Calculated properties

Calculations on GaBiSe4 [Cmmm] with PBEsol yield an atomic volume of 26.8 Å^3/atom.

With PET-OMat-S (machine-learned potential), we obtain for Cu2CdSiSe4 [Pmn21] (+2% uniaxial strain along [100]) an atomic volume of 23.2 Å^3/atom.

Calculations on trigonal SnGe3C8 [No. 156] with PET-MAD-S 1.6 (machine-learned potential) yield an atomic volume of 10.5 Å^3/atom.

With vdW-DF2, we obtain for LiCuAl2Se4 [I-4] an atomic volume of 24.3 Å^3/atom.

With r2SCAN+rVV10, we obtain for triclinic Au2Tl2I3Br5 [No. 1] an atomic volume of 34.7 Å^3/atom.

With vdW-DF-C09, we obtain for orthorhombic K2NaLiSSe [No. 25] (under biaxial strain of +1% in the (100) plane) an atomic volume of 25.2 Å^3/atom.

Calculations on K2AuBr2Cl2 [Cmmm] (-1.5% biaxial strain in the (001) plane) with r2SCAN+D4+SOC yield an atomic volume of 30.2 Å^3/atom.

With SevenNet-0 (machine-learned potential), we obtain for tetragonal Pb6MgSe7 [No. 139] an atomic volume of 29.0 Å^3/atom.

When unstrained C (Fd-3m) is measured, the volume is 5.67 Å³/atom (303 K, diffraction). With LDA, we obtain for diamond (C) (under biaxial strain of +2.4% in the (110) plane) an atomic volume of 5.8 Å^3/atom.

With mBEEF, we obtain for tetragonal RuCoNi2Si8 [No. 123] an atomic volume of 13.1 Å^3/atom.

With BEEF-vdW, we obtain for Li2SrTiO4 [I-42m] an atomic volume of 12.5 Å^3/atom.

Calculations on KLiF2 [R-3m] with r2SCAN+D4+SOC yield an atomic volume of 20.0 Å^3/atom.

Calculations on rhombohedral Pd3TeSe5 [No. 146] with PBEsol yield an atomic volume of 20.0 Å^3/atom.

Calculations on hexagonal SiGe [No. 194] with PBEsol yield an atomic volume of 17.6 Å^3/atom.

With r2SCAN, we obtain for Ti2Cr [Cmcm] an atomic volume of 15.1 Å^3/atom.

With r2SCAN+D3(BJ), we obtain for monoclinic HfS3 [No. 11] an atomic volume of 20.4 Å^3/atom.

Experimentally, ZrPt3 (Pm-3m) has a volume of 15.88 Å³/atom (diffraction). Calculations on cubic ZrPt3 with r2SCAN+rVV10 yield an atomic volume of 16.2 Å^3/atom.

With rVV10, we obtain for ZrTiSnTe6 [P3m1] an atomic volume of 31.1 Å^3/atom.

With HSE06, we obtain for Sr2CaNi3Si6 [C2/m] an atomic volume of 18.5 Å^3/atom.

Calculations on orthorhombic PtAu2Cu [No. 65] with r2SCAN yield an atomic volume of 15.6 Å^3/atom.

Calculations on orthorhombic TaAu [No. 67] (at 20 GPa) with SCAN+rVV10 yield an atomic volume of 15.7 Å^3/atom.

With OFR2, we obtain for orthorhombic PtNiGeSi [No. 26] an atomic volume of 14.1 Å^3/atom.

With HSE06, we obtain for monoclinic ZrMnAu4 [No. 12] an atomic volume of 18.0 Å^3/atom.

Calculations on monoclinic fergusonite LuNbO4 (under biaxial strain of +1% in the (001) plane) with PET-MAD-S 1.6 (machine-learned potential) yield an atomic volume of 11.9 Å^3/atom.